Within mBJ, MgZn₂O₃ in No. 156 (at 2 GPa) is found to have a calculated Eg (direct) of 3.018 eV. As measured, MgZn2O3 (alloy, P63mc) has a band gap of 3.99 eV (film, optical transmission).
Within DFT-PBEsol, sodium bismuth titanate (NaBiTi₂O₆) in No. 146 is found to have a calculated Eg (direct) of 2.794 eV. In the lab, Na0.5Bi0.5TiO3 (alloy, R3c) shows an optical gap of 3.03 eV (ceramic, UV-visible).
Within optB88-vdW, TlGa3AlP5 in R3m is found to have a calculated Eg (direct) of 0.497 eV.
Within HSE06@PBE, GaAl2As3 in P3m1 (+1.6% uniaxial strain along [1-100]) is found to have a calculated Eg (direct) of 1.752 eV.
ordered W₀.₅Mo₀.₅S₂ in No. 51 (at 2 GPa) was studied in DFT-HSE06, where its calculated Eg (direct) equals 1.908 eV. When W0.5Mo0.5S2 (alloy, P63/mmc) at ambient pressure is measured, the smallest direct gap is 1.86 eV (300 K, A exciton transition energy, exciton binding not added).
Within DFT-PBE, BaCaTi₂O₆ in No. 123 is found to have a calculated Eg (direct) of 1.899 eV.
Within TASK, Pb4S3Se in Cmmm is found to have a calculated Eg (direct) of 1.430 eV.
Within DFT-PBEsol, HfSi3O8 in C2 is found to have a calculated Eg (direct) of 5.201 eV.
ordered MoS₀.₅Se₁.₅ in No. 156 was studied in DFT-PBEsol, where its calculated Eg (direct) equals 1.207 eV.
CaVAsO₆ in No. 8 (+0.5% biaxial strain in the (001) plane) was studied in DFT-HSE06, where its calculated Eg (direct) equals 3.923 eV.
Within DFT-PBEsol, ordered Cd₀.₅Zn₀.₅Se in No. 115 is found to have a calculated Eg (direct) of 0.736 eV. As measured, Cd0.5Zn0.5Se (alloy, F-43m) has a band gap of 2.1 eV (experimental value quoted from Adachi's 2009 compilation).
Within HSE06@PBE, zirconia (ZrO₂) in No. 137 is found to have a calculated Eg (direct) of 6.155 eV. Measurements on ZrO2 (tetragonal, P42/nmc) find a smallest direct gap of 5.87 eV (film, nanostructure, 5 nm layers in Al2O3 nanolaminate, Al2O3 absorption subtracted, optical transmission and reflection).
Within DFT-r2SCAN, ordered WS₁.₅Se₀.₅ in No. 156 (at 4.5 GPa) is found to have a calculated Eg (direct) of 1.694 eV.
SrSnHf₂O₆ in No. 123 (at 2 GPa) was studied in rSCAN, where its calculated Eg (direct) equals 3.474 eV.
ordered Ga₀.₅Al₀.₅N in No. 156 (+1% biaxial strain in the (0001) plane) was studied in GW (G0W0@PBE), where its calculated Eg (direct) equals 3.963 eV.
Within HSEsol, rock salt sodium fluoride is found to have a calculated Eg (direct) of 8.392 eV. In the lab, it shows a band gap of 11.5 eV.
Within HSE06@PBE, CdTeMoO₆ in No. 113 (+1% biaxial strain in the (001) plane) is found to have a calculated Eg (direct) of 4.784 eV. Experiment gives unstrained CdTeMoO6 (tetragonal, P-421m) a band gap of 3.59 eV.
Within DFT-PBE, GaAl₂AsSb₂ in No. 156 (-0.75% biaxial strain in the (0001) plane) (remark: doubtful: the gap is so narrow that the bands may be crossed or inverted) is found to have a calculated Eg (direct) of 0.095 eV.
Within HSE06@PBE, WSeTe in P3m1 is found to have a calculated Eg (direct) of 0.743 eV.
RbAuSe in No. 63 was studied in GW (G0W0@PBE), where its calculated Eg (direct) equals 3.159 eV.
Hf₃Si₃N₈ in No. 6 was studied in DFT-PBE, where its calculated Eg (direct) equals 2.261 eV.
LiGaW₂O₈ in No. 13 (+4.5% shear strain between [001] and [010]) was studied in DFT (LDA), where its calculated Eg (direct) equals 3.070 eV.
Within r²SCAN+D3(BJ), ordered AlSe₀.₅S₀.₅ in No. 156 is found to have a calculated Eg (direct) of 2.715 eV.
rock-salt MgS in Fm-3m was studied in GW (G0W0@PBEsol), where its calculated Eg (direct) equals 5.194 eV.
Within TASK, ordered LiCl₀.₅Br₀.₅ in No. 166 (+0.75% shear strain between [1-100] and [0001]) is found to have a calculated Eg (direct) of 8.046 eV.
A 2D slab of ReMoS₄ was studied in HSE06@PBE, where its calculated Eg (direct) equals 1.281 eV.
Within PBE0, SnGeO4 in F-43m is found to have a calculated Eg (direct) of 4.086 eV.
Cs2IBr in Fm-3m was studied in DFT (LDA), where its calculated Eg (direct) equals 4.178 eV.
Cd2SeTe in P-4m2 was studied in HSE06+D4+SOC, where its calculated Eg (direct) equals 1.073 eV.
Within DFT-HSE06, ordered AlAs₀.₇₅P₀.₂₅ in No. 215 is found to have a calculated Eg (direct) of 2.063 eV.
BaPbN₂C₂S₂Cl₂ in No. 6 (-2.4% uniaxial strain along [010]) was studied in HSE06@PBE, where its calculated Eg (direct) equals 3.974 eV.
Within B3PW91, ordered AlAs₀.₅Sb₀.₅ in No. 156 (-3% biaxial strain in the (0001) plane, other dimensions held) is found to have a calculated Eg (direct) of 1.593 eV.